[r²SCAN+rVV10] monoclinic SnNb2O5 (tin niobium oxide) (C2/m): average volume per atom = 15.4 Å³ per atom
[r2SCAN] orthorhombic Ni2GaAs (nickel gallium arsenide) (Pmn21): bulk modulus B = 143 GPa
[r2SCAN] monoclinic BaVSe4 (barium vanadium selenide) (Pc): net magnetic moment μ = 0.00 μB per atom
[r2SCAN] orthorhombic Ti6MnGe (titanium manganese germanide) (Pmma): largest local moment = 3.54 Bohr magnetons, magnetic polarization J = 0.00 T, absolute spin polarisation at the Fermi level = 0.00 %
[r²SCAN+rVV10] HfWO5 (P-1): E_hull (compound itself excluded from the hull) = 26 meV atom⁻¹, cohesive energy = 7.15 eV per atom
[r2SCAN] rhombohedral ordered Sc0.2Ga0.8N (R3m): formation enthalpy = -0.74 eV per atom
[DD-r²SCANH] orthorhombic AlPO4 (Pnma): difference between the lowest direct and fundamental band gaps (E_dir − E_g) in DD-r2SCANH = 0.00 eV
[r²SCAN+rVV10] Sn2TaO6 (P-31c): formation enthalpy = -2.15 eV per atom
[r²SCAN+rVV10] wurtzite BeO: calculated energy band gap = 8.54 eV [measured: band gap = 10.6 eV (wurtzite)]
[r²SCAN+rVV10] siderotil (FeSO4·5H2O) (remark: the magnetic order is undecided): net magnetic moment μ = 0.19 μB per atom
[r2SCAN] hexagonal Dy2Mn3Co7 intermetallic (P-6m2) (remark: 4f moments left out): net magnetic moment μ = 1.72 μB per atom
[r2SCAN] Sc3Nb2Ge3 (P63/mcm): bulk modulus B = 123 GPa
[r²SCAN+rVV10] CrGeTe3 (R-3): net magnetic moment μ = 0.60 μB per atom [measured: net moment = 0.6 μB/atom (roughly, at 2 K, by SQUID magnetometry, on a single crystal)]
[r2SCAN] trigonal Y8Si (yttrium silicide) (P-3m1) (remark: the magnetic order is undecided): largest local moment = 0.34 Bohr magnetons, magnetic polarization J = 0.01 T, absolute spin polarisation at the Fermi level = 20 %, min(E_non-FM) − E_FM = -1 meV per magnetic atom
[the study of a defect in HSE06 (with r²SCAN+rVV10's lattice and size correction)] Li2BeGeO4 (I-4), O vacancy: donor level below the CBM (HSE06) = 3.97 eV, depth of the deepest CTL from the closest band edge (HSE06 hybrid functional) = 2.67 eV
[rev-vdW-DF2] tetragonal Rb2KI2 (rubidium potassium iodide) (P4/nmm): net magnetic moment μ = 0.00 μB per atom
[r2SCAN] tetragonal AgNOF4 (I4/m): net magnetic moment μ = 0.00 μB per atom
[r2SCAN] tetragonal Fe4Co8Al3P (iron cobalt aluminum phosphide) (P4/mmm): net magnetic moment μ = 1.38 μB per atom
[r2SCAN] orthorhombic AlTiTaN4 (aluminum titanium tantalum nitride) (I212121): density = 6.77 g/cm³, E_hull (compound itself excluded from the hull) = 80 meV atom⁻¹, cohesive energy = 6.50 eV per atom
[r²SCAN+rVV10] triclinic GaMoTe2 (gallium molybdenum telluride) (P-1): average volume per atom = 30.4 Å³ per atom
[r²SCAN+rVV10] trigonal SrYSnSb3 (strontium yttrium tin antimonide) (P-3m1): formation enthalpy = -0.86 eV per atom
[r²SCAN+rVV10] HgCd4S5 (I-4): shear modulus G = 15 GPa, elastic modulus = 43 GPa
[r²SCAN+rVV10] BiMoSbSe5 (Pbam): formation enthalpy = -0.33 eV per atom
[r2SCAN] Gd2Ru2O7 (Fd-3m) (remark: the magnetic order is undecided): net magnetic moment μ = 0.00 μB per atom
[r²SCANh] orthorhombic PbB4O7 (Pmn21): formation enthalpy = -2.44 eV per atom [measured: formation enthalpy = -2858 kJ/mol (298 K)]
[r²SCAN+rVV10] orthorhombic Cd2BeTe3 (cadmium beryllium telluride) (Pna21): formation enthalpy = -0.48 eV per atom
[r²SCAN+U] rhombohedral CaMnAl2O6 (calcium manganese aluminum oxide) (R-3m) (remark: the magnetic order is undecided): largest local moment = 2.97 Bohr magnetons, magnetic polarization J = 0.30 T, absolute spin polarisation at the Fermi level = 53 %, min(E_non-FM) − E_FM = 0.0 meV per magnetic atom
[r²SCAN+U] FeVF4 (Cmmm): density = 4.10 g/cm³
[r2SCAN] orthorhombic NiScF7 (nickel scandium fluoride) (Imma): density = 3.27 g/cm³, E_hull (compound itself excluded from the hull) = 20 meV atom⁻¹, cohesive energy = 4.37 eV per atom
[r²SCAN+rVV10] tetragonal NbCo2CdP3 (niobium cobalt cadmium phosphide) (P4/nmm): average volume per atom = 14.6 Å³ per atom
[r²SCAN+U] orthorhombic ZrTiVO6 (zirconium titanium vanadium oxide) (Ama2): net magnetic moment μ = 0.00 μB per atom
[DFT (r²SCAN)] cubic NiO (nickel oxide) (Fm-3m), start: r²SCAN: r²SCAN bandgap before the G₀W₀ correction = 2.32 eV